Calculated properties

- Ta2O5, (010) slab, about 13 Å thick, with Se for the outermost O: DFT-PBEsol (remark: doubtful: the cell's symmetry or starting geometry may have kept it from a lower structure) work function 4.39 eV
- Re3Se4Cl [P-1]: DFT (LDA) computed smallest valence-to-conduction band gap at the same k-point 1.076 eV
- ordered Li2CdSi0.5Ge0.5O4 [Pm]: DFT (LDA) electron effective mass m* 0.37 m₀
- ordered Ge0.9Si0.1 [Cm], Si_Ge (q = 0) (site 2 of 9), 30-atom cell, Si-rich: SevenNet-l3i5 (machine-learned potential) E_f 0.00 eV
- Al5Zn2 [C2/m]: DFT-PBE mean density of states in a window of roughly ±0.2 eV centred on EF 0.379 states/eV per atom
- ordered PtGe0.25Si0.75 [Pm], Zn_Si (site 2 of 3), 1 in 12: DFT-PBE mean density of states in a window of roughly ±0.4 eV centred on EF 0.245 states/eV per atom
- Ti2GaAl [Pmmm]: BLYP mean density of states in a window of roughly ±0.4 eV centred on EF 0.812 states/eV per atom
- ilmenite SnZnO3: DFT-PBEsol hole effective mass mh* harmonically averaged over directions 2.528 m₀, maximum phonon frequency at Γ (simulation cell) 605.7 cm-1
- monoclinic GaAlO3: HSE06@PBE computed electronic band gap 4.77 eV; vs experiment: GaAlO3 (alloy, R-3c): band gap = 6.45 eV (film, XPS energy-loss onset)
- HfRbKCl6 [F-43m]: DFT-PBEsol (remark: doubtful) hole effective mass mh* harmonically averaged over directions 1.436 m₀
- Ge2CO2 [I-4m2]: MACE-MPA-0+D3(BJ) (machine-learned potential) minimum optical phonon frequency ω_min at the Γ point (imaginary modes negative) 166.4 cm-1
- ordered Cs0.5Rb0.5NiCl3 [P-6m2]: MACE-MPA-0+D3(BJ) (machine-learned potential) formation energy from the elements -1.39 eV/atom
- PdP2 [C2/c], (001)-oriented surface, 7.5 Å film: hybrid DFT (HSE06) (remark: doubtful: the step to a band edge, which was taken from another method's bands, may not hold here) computed electronic band gap 0.00 eV; vs experiment: bulk PdP2 (C2/c): band gap = 0.65 eV
- C38-type AlMnGe, (100)-oriented surface, 7.8 Å film: DFT-PBE mean density of states in a window of roughly ±0.2 eV centred on EF 0.597 states/eV per atom, near-EF spin polarization -7.39 %, largest on-site spin moment 2.795 μB
- Pd5PtSi3 [Amm2]: DFT (r2SCAN) mean density of states in a window of roughly ±0.2 eV centred on EF 0.196 states/eV per atom
- TiMg2GeO6 [R3]: DFT-PBE unit cell dimension a 5.063 Å, unit cell dimension c 13.92 Å
- Ni3Co3FeGe [P4mm], Al_Fe, 1 in 4: DFT-PBEsol mean density of states in a window of roughly ±0.4 eV centred on EF 1.036 states/eV per atom, near-EF spin polarization -32.83 %, total spin moment ms of the cell 26.33 μB, largest on-site spin moment 2.516 μB
- AuBr [P42/ncm], Cd substituting for Au, 1 in 16: PBE+D3(BJ) unit cell dimension a 4.192 Å, unit cell dimension c 12.59 Å, average distance from the impurity site to the 2 nearest atoms 2.885 Å, change in cell volume per atom 1.236 %
- GaGeTe, Te_Ge (q = 0) in a sheet, 24-atom cell, from the pure elements: SevenNet-0 (machine-learned potential) E_f 0.19 eV
- NbTa2N3 [P-62m], (10-10)-oriented surface, 18.0 Å film: DFT-PBE work function 4.73 eV
- ordered InSe0.5S0.5 [Pmn21]: DFT-PBEsol hole effective mass mh* harmonically averaged over directions 0.294 m₀, isotropic shear modulus μ (Hill approximation) 19.51 GPa, VRH-averaged elastic modulus E 48.64 GPa, maximum phonon frequency at Γ (simulation cell) 295.8 cm-1, enthalpy of mixing ΔH_mix from the Pnnm end members InS and InSe 6.350 meV per atom, Voigt-Reuss-Hill Poisson ratio ν_VRH 0.247
- Sn2SiGe3 [P3m1], Al_Sn (site 2 of 2), 1 in 8: optB88-vdW mean density of states in a window of roughly ±0.4 eV centred on EF 0.139 states/eV per atom
- YLaH6O6 [P-6]: hybrid DFT (HSE06) computed width of the largest electronic gap close to EF 5.463 eV, computed energy gap between occupied and unoccupied states 5.463 eV
- Ga3CaSi [I4mm], (100)-oriented surface, 4.5 Å film: PBE+D3 (remark: doubtful: it includes the strain energy of another functional's geometry) γ_surf 0.82 J m⁻²